crystal & space group & system & method & remark & result & measured \\
\hline
hexagonal Ti4ZnPbC2 & P-6m2, hexagonal & - & PET-OMat-S (machine-learned potential) & - & shear modulus (Hill average) 71.13 GPa; Young's modulus (Hill average) 176.9 GPa; elastic constant C11 244.2 GPa; elastic constant C12 75.16 GPa; elastic constant C13 54.51 GPa; elastic constant C33 188.9 GPa & - \\
orthorhombic TaTi2PdSi4 & Pmmm, orthorhombic & - & DFT-PBE & - & density of states within about 0.2 eV of the Fermi level 0.716 states/eV per atom & - \\
monoclinic Ir2Cu3Al3 & C2/m, monoclinic & - & SCAN & - & density of states within about 0.2 eV of the Fermi level 0.281 states/eV per atom & - \\
inverse perovskite La3InN & - & -1% (001) biaxial strain & DFT-PBEsol & - & density of states within about 0.2 eV of the Fermi level 0.515 states/eV per atom; energy relative to the unstrained cell 2.789 meV/atom; mean in-plane stress, positive in tension -1.682 GPa & - \\
orthorhombic tantala (Ta2O5) & Pmm2, orthorhombic & - & DFT (LDA) & - & volume 12 Å³/atom & Ta2O5 (Pmmm): volume 12.73 Å³/atom (diffraction) \\
NiAl & P-6m2 & - & PET-OMat-S (machine-learned potential) & without LO-TO splitting & highest zone-center phonon 362 cm-1 & - \\
tetragonal ordered HgS0.25Te0.75 & P-4m2, tetragonal & - & DFT (r2SCAN) & doubtful: it includes the strain energy of another functional's geometry & formation energy -0.2 eV/atom & - \\
orthorhombic MnCoNi2 & Pmmm, orthorhombic & under uniaxial strain of +0.5% in the [001] direction & DFT-PBEsol & - & density of states within about 0.4 eV of the Fermi level 1.270 states/eV per atom; largest spin moment on one atom 2.749 μB; energy relative to the unstrained cell 0.210 meV/atom; uniaxial stress, positive in tension 1.380 GPa & - \\
orthorhombic Fe8Zn5B4 & Cmmm, orthorhombic & - & DFT-PBE & - & volume 10 Å³/atom & - \\
Au6CdZrSe6 & R3 & +1.5% biaxial strain in the (0001) plane, other dimensions held & DFT-PBEsol & - & mean distance to the nearest neighbour 2.519 Å; shortest distance from Cd to its first shell of neighbours 2.636 Å; longest distance from Cd to its first shell of neighbours 2.636 Å & - \\
Ga2AlP3 & I-4m2 & -2.4% biaxial strain in the (001) plane, other dimensions held & PET-MAD-S 1.6 (machine-learned potential) & - & energy relative to the unstrained cell 13.88 meV/atom; mean in-plane stress, positive in tension -4.811 GPa & - \\
monoclinic MoVSn2Se8 & P2/m, monoclinic & at a pressure of 2 GPa & r2SCAN+rVV10 & - & density of states within about 0.4 eV of the Fermi level 0.521 states/eV per atom & - \\
ScAlP2 & P3m1 & - & DFT (r2SCAN) & - & formation energy -0.9 eV/atom & - \\
orthorhombic CSi2 & Imma, orthorhombic & at a pressure of 3 GPa & DFT-PBEsol & - & density of states within about 0.2 eV of the Fermi level 0.281 states/eV per atom & - \\
orthorhombic ordered Sn0.5Ge0.5Se0.5Te0.5 & Pmn21, orthorhombic & - & rev-vdW-DF2 & - & formation energy -0.3 eV/atom & - \\
rhombohedral GaAlO3 & R32, rhombohedral & - & DFT (r2SCAN) & doubtful: it includes the strain energy of another functional's geometry & formation energy -2.7 eV/atom & - \\